DFT results

With B3LYP, we obtain for sodalite-type Ca4Al6WO16 (#217) an isotropic shear modulus of 38.2 GPa, an isotropic Young's modulus of 99.9 GPa, an isotropic Poisson's ratio of 0.309, an elastic constant C11 of 115 GPa, an elastic constant C12 of 72.9 GPa and an elastic constant C13 of 72.9 GPa.

In the lab, ErPdSb (F-43m) shows a Young's modulus of 123 GPa (half-Heusler, polycrystal, PEM). With r²SCANh, we obtain for half-Heusler ErPdSb an isotropic shear modulus of 51.9 GPa, an isotropic Young's modulus of 133 GPa, an isotropic Poisson's ratio of 0.283, an elastic constant C11 of 163 GPa, an elastic constant C12 of 72.1 GPa and an elastic constant C13 of 72.1 GPa.

Calculations on cubic AlP with r²SCANh yield an isotropic shear modulus of 52.5 GPa, an isotropic Young's modulus of 132 GPa, an isotropic Poisson's ratio of 0.260, an elastic constant C11 of 140 GPa, an elastic constant C12 of 67.9 GPa and an elastic constant C13 of 67.9 GPa.

Experiment gives CuI (F-43m) a C11 of 45.1 GPa (sphalerite) and a C12 of 30.7 GPa (sphalerite). With optB86b-vdW, we obtain for γ-CuI (#216) an isotropic shear modulus of 14.1 GPa, an isotropic Young's modulus of 38.2 GPa, an isotropic Poisson's ratio of 0.355, an elastic constant C11 of 54.4 GPa, an elastic constant C12 of 38.5 GPa and an elastic constant C13 of 38.5 GPa.

As measured, Mg2Pb (Fm-3m) has a shear modulus of 28.4 GPa (Voigt average from measured stiffnesses), a Young's modulus of 68.2 GPa, a Poisson's ratio of 0.21, a C11 of 71.7 GPa and a C12 of 22.1 GPa. With AM05, we obtain for antifluorite Mg2Pb an isotropic shear modulus of 24.8 GPa, an isotropic Young's modulus of 61.0 GPa, an isotropic Poisson's ratio of 0.230, an elastic constant C11 of 65.2 GPa, an elastic constant C12 of 23.9 GPa and an elastic constant C13 of 23.9 GPa.

Experiment gives BaO (Fm-3m) a shear modulus of 36.7 GPa (rock salt, 280 K, adiabatic, Hill average of single-crystal constants, ultrasonic pulse), a Poisson's ratio of 0.297 (isotropic average of measured elastic constants), a C11 of 126 GPa and a C12 of 48.1 GPa (single crystal, 293 K, ultrasonic). Calculations on NaCl-type BaO with r²SCAN+D3 yield an isotropic shear modulus of 38.0 GPa, an isotropic Young's modulus of 98.1 GPa, an isotropic Poisson's ratio of 0.290, an elastic constant C11 of 138 GPa, an elastic constant C12 of 48.2 GPa and an elastic constant C13 of 48.2 GPa.

Experimentally, Rh (Fm-3m) has a shear modulus of 147 GPa (fcc, 298 K, annealed), a Young's modulus of 379 GPa (293 K, low reliability), a Poisson's ratio of 0.26 (fcc), a C11 of 412.6 GPa (single crystal, 300 K) and a C12 of 194 GPa (single crystal). Calculations on fcc Rh with OFR2 yield an isotropic shear modulus of 168 GPa, an isotropic Young's modulus of 423 GPa, an isotropic Poisson's ratio of 0.259, an elastic constant C11 of 461 GPa, an elastic constant C12 of 208 GPa and an elastic constant C13 of 208 GPa.

With HSE06+D3, we obtain for skutterudite LaRu4P12 an isotropic shear modulus of 121 GPa, an isotropic Young's modulus of 302 GPa, an isotropic Poisson's ratio of 0.251, an elastic constant C11 of 357 GPa, an elastic constant C12 of 124 GPa and an elastic constant C13 of 124 GPa.

Experiment gives GdB6 (Pm-3m) a Young's modulus of 209 GPa (polycrystal, 96.7% dense), a C11 of 467 GPa (single crystal, 200 K, ultrasonic) and a C12 of 51 GPa (single crystal, 200 K, ultrasonic). Calculations on GdB6 (Pm-3m) with r²SCAN0 yield an isotropic shear modulus of 109 GPa, an isotropic Young's modulus of 273 GPa, an isotropic Poisson's ratio of 0.256, an elastic constant C11 of 503 GPa, an elastic constant C12 of 27.9 GPa and an elastic constant C13 of 27.9 GPa.

With rev-vdW-DF2, we obtain for hashemite (BaCrO4) an isotropic shear modulus of 12.6 GPa, an isotropic Young's modulus of 35.0 GPa, an isotropic Poisson's ratio of 0.392, an elastic constant C11 of 90.4 GPa, an elastic constant C12 of 48.3 GPa and an elastic constant C13 of 38.2 GPa.

Measurements on Na2S (Fm-3m) find a C11 of 81.4 GPa (antifluorite) and a C12 of 33.4 GPa (antifluorite). Calculations on antifluorite Na2S (Fm-3m) with r2SCAN yield an isotropic shear modulus of 20.8 GPa, an isotropic Young's modulus of 51.0 GPa, an isotropic Poisson's ratio of 0.225, an elastic constant C11 of 58.3 GPa, an elastic constant C12 of 17.1 GPa and an elastic constant C13 of 17.1 GPa.

Experiment gives BaMgF4 (Cmc21) a shear modulus of 33.18 GPa (orthorhombic, 293 K, Hill average of measured single-crystal constants, ultrasonic pulse) and a Poisson's ratio of 0.269 (orthorhombic, 293 K, Hill average of single-crystal constants, ultrasonic pulse). With revPBE, we obtain for BaMgF4 (#36) an isotropic shear modulus of 25.3 GPa, an isotropic Young's modulus of 65.2 GPa, an isotropic Poisson's ratio of 0.289, an elastic constant C11 of 110 GPa, an elastic constant C12 of 29.4 GPa and an elastic constant C13 of 55.4 GPa.